| Crystal | Space group | Case | Theory | Result | measured |
|---|---|---|---|---|---|
| BaSrNi2O4 | No. 139 | - | r2SCAN meta-GGA | formation energy per atom -1.91 eV per atom | - |
| FeAlO3 | No. 12 | - | r2SCAN+U | maximum on-site magnetic moment 3.85 μ_B; μ0M 0.00 T; E(lowest non-FM order) − E(FM) -212.3 meV per magnetic atom | FeAlO3 (orthorhombic, Pna21): saturation moment per atom = 0.08 μB (powder, approximate, spontaneous magnetization per Fe) |
| Ba2WP3 | No. 2 | - | r2SCAN meta-GGA | net spin moment 0.00 μ_B/atom | - |
| Sc2S5 | No. 44 | - | r2SCAN+rVV10 | computed E_gap 0.00 eV | - |
| Cs15Au16 | No. 25 | - | r2SCAN meta-GGA | net spin moment 0.00 μ_B/atom | - |
| NiW2O6 | Fm-3m | - | r2SCAN+U | D_calc 7.72 g/cm³; energy relative to competing phases 293 meV per atom; density of states at the Fermi energy 0.17 per eV per atom | - |
| TaRhCu(0 1 3) surface | No. 62 | - | r2SCAN meta-GGA | specific surface energy 2.61 J/m² | - |
| V3O4 | Fmmm | - | r2SCAN+U | maximum on-site magnetic moment 1.78 μ_B; μ0M 0.00 T; E(lowest non-FM order) − E(FM) -184 meV per magnetic atom | - |
| ThNi2 | Cmmm | no spin | r2SCAN meta-GGA | volume 18.1 Å^3/atom | ThNi2 (P6/mmm): volume = 17.47 Å³/atom (diffraction) |
| SiB2CS2 | No. 156 | - | r2SCAN+rVV10 | formation energy per atom -0.42 eV per atom | - |
| Cr2GeB(0001) surface | No. 194 | - | r2SCAN meta-GGA | workfunction 5.00 eV | - |
| ScGaO | No. 14 | - | r2SCAN meta-GGA | formation energy per atom -2.29 eV per atom | - |
| FeSnAs | No. 11 | - | r2SCAN+rVV10 | computed E_gap 0.00 eV | - |
| RbBaHgSb | P4/nmm | - | r2SCAN meta-GGA | bulk modulus B 18 GPa | - |
| Co4Pt3Sb | No. 166 | - | r2SCAN meta-GGA | computed E_gap 0.00 eV | - |
| CoGa2O5 | No. 58 | - | r2SCAN+U | formation energy per atom -1.57 eV per atom | - |
| Ba2AgTaO5 | No. 52 | - | r2SCAN meta-GGA | formation energy per atom -2.72 eV per atom | - |
| AgCuFeCrO4 | No. 13 | - | r2SCAN+U | formation energy per atom -1.46 eV per atom | - |
| Si3As2Se3 | No. 36 | - | r2SCAN+rVV10 | formation energy per atom -0.32 eV per atom | - |
| Mg2CrBi | P-1 | - | r2SCAN+rVV10 | net spin moment 0.01 μ_B/atom | - |
| AgRuS3 | No. 14 | - | r2SCAN+rVV10 | volume 16.5 Å^3/atom | - |
| MnGe2 | No. 47 | - | r2SCAN meta-GGA | shear modulus μ 48 GPa; E 120 GPa | - |
| Y4CoSi2 | Pm | - | r2SCAN meta-GGA | formation energy per atom -0.58 eV per atom | - |
| SrRu2S5 | No. 36 | - | r2SCAN meta-GGA | volume 18.0 Å^3/atom | - |